First-principles data

[HISS] ordered Cs0.5K0.5InPb (P4mm, no. 99): V/N = 38.3 Å³/atom
[DFT (r2SCAN)] TlSbTeO6 (P312, no. 149), biaxially strained by -1% in the (0001) plane: calculated direct band gap = 2.732 eV
[PET-OMat-S (machine-learned potential)] CuAgCdGeS3Se (P1): heat of formation = -0.36 eV atom⁻¹
[hybrid DFT (HSE06)] CaLuLiS3 (C2/m, no. 12): calculated band gap = 2.51 eV
[DFT (PBEsol)] ordered InAs0.4Sb0.6 (R3m, no. 160): heat of formation = -0.10 eV atom⁻¹
[DFT (PBEsol)] ordered Sn0.5Ge0.5S0.75Se0.25 (Cm, no. 8) (remark: without LO-TO splitting): highest Γ-point phonon frequency = 228 cm⁻¹
[DFT (r2SCAN)] brookite TiO2 (Pbca): a-axis length = 5.131 Å, unit-cell edge length b = 9.191 Å, lattice parameter c = 5.456 Å, D_calc = 4.124 g cm⁻³, mean nearest-neighbour distance = 1.877 Å; vs measured: a = 9.19 Å (oP24, on the paper's own axes), density 4170 kg/m³ (brookite)
[HSEsol] Rb3KTe2 (P-4m2): calculated band gap = 2.57 eV
[DFT (r2SCAN)] ordered In0.75Al0.25Sb0.25As0.75 (Cm, no. 8) (remark: doubtful: the gap is so narrow that the bands may be inverted): reciprocal of the direction-averaged inverse hole effective mass = 0.067 m_0
[DFT-LDA] Pb3P4 (P-43m) (remark: doubtful: it includes the strain energy of another functional's geometry): heat of formation = 0.39 eV atom⁻¹
[BLYP] hcp Sr (P63/mmc): calculated band gap = 0.00 eV; vs measured: Sr (Fm-3m): band gap 0 eV (a metal, no gap)
[HISS] Sc4Au3In (R-3m, no. 166), under 3 GPa pressure (remark: without LO-TO splitting): highest Γ-point phonon frequency = 239 cm⁻¹
[MACE-MPA-0 (machine-learned potential)] BaCdSnO4 (Pmc21): bulk elastic modulus = 67 GPa
[optB86b-vdW] CaYPd6Au4 (Immm, no. 71): density of states within about 0.4 eV of the Fermi energy = 0.523 states/eV per atom
[DFT (PBEsol)] La3SnO (Imm2, no. 44): bulk elastic modulus = 55 GPa
[DFT (PBEsol)] Rb2OsO2F4 (C2/m, no. 12): elastic-constant Debye temperature TD = 199.7 K
[DFT (PBEsol)] RbYIn2Br6 (R3, no. 146): calculated band gap = 2.87 eV
[r2SCAN+rVV10] 1T-molybdenum ditelluride (remark: without LO-TO splitting): highest Γ-point phonon frequency = 253 cm⁻¹; vs measured: MoTe2 (P63/mmc): highest zone-centre phonon 290 cm⁻¹ (micro-Raman)
[DFT-LDA] ZrTe2S6 (C2/m, no. 12), biaxially strained by -2% in the (001) plane: calculated band gap = 0.79 eV
[PET-OMat-S (machine-learned potential)] Sr2Ag2S2Se (C2/m, no. 12): heat of formation = -1.22 eV atom⁻¹
[OFR2] Mn2GaC (C2/m): density of states within about 0.2 eV of the Fermi energy = 0.474 states/eV per atom, average vF = 3.238 10⁵ m/s, spin polarisation near the Fermi level = -29.46 %, highest spin moment of any atom = 2.440 μ_B; vs measured: Mn2GaC (P63/mmc): ordered moment 1.51 μB (film, 150 nm, for Mn, 300 K, neutron diffraction)
[hybrid DFT (HSE06)] Ga2AlNSb2 (Imm2, no. 44): calculated band gap = 0.00 eV
[vdW-DF-cx] Ta2NbIr (P4/mmm, no. 123): density of states within about 0.2 eV of the Fermi energy = 0.681 states/eV per atom, average vF = 4.409 10⁵ m/s
[DFT (PBEsol)] MgIn2SeS3 (P1, no. 1), +2.4% uniaxial deformation along [100]: E(ε) − E(0) = 0.957 meV per atom, σ (uniaxial, tension positive) = 0.517 GPa
[SevenNet-0 (machine-learned potential)] W3SiGe5 (C2): max. Γ phonon freq. (computed cell) = 280.7 cm⁻¹, energy of mixing ΔE_mix (reference states: WSi2 and WGe2, both in space group P6222) = -1.712 meV per atom
[DFT-LDA] Sc2MgS4 (R3m, no. 160): calculated band gap = 0.69 eV; vs measured: Sc2MgS4 (Fd-3m): band gap 3.0 eV (powder, 300 K, optical)
[rMS-RPBEl] La6LuScO2 (Fm-3m, no. 225), biaxially strained by +1% in the (001) plane: V/N = 27.5 Å³/atom
[DFT (PBEsol)] Sr2Au2ZnSi5 (Amm2, no. 38), uniaxially strained by +1% along [100], zero transverse strain: density of states within about 0.2 eV of the Fermi energy = 0.364 states/eV per atom, E(ε) − E(0) = 0.633 meV per atom, σ (uniaxial, tension positive) = 1.094 GPa
[rVV10] SnBr2 (C2/m): lowest optical-branch frequency at the BZ center (negative for an imaginary mode) = 24.50 cm⁻¹
[MACE-MPA-0 (machine-learned potential)] CaAgP (P63/mmc): V/N = 21.2 Å³/atom; vs measured: CaAgP (P-62m): volume 19.93 Å³/atom (diffraction)
[hybrid DFT (HSE06)] Mo2CuB2 (Immm, no. 71): calculated band gap = 0.00 eV
[DFT (PBEsol)] TiTaMoIr (F-43m, no. 216): density of states within about 0.2 eV of the Fermi energy = 0.302 states/eV per atom, average vF = 4.825 10⁵ m/s, G_VRH = 122.7 GPa, E_VRH = 317.0 GPa, elastic stiffness c11 = 467.8 GPa, elastic stiffness c12 = 146.5 GPa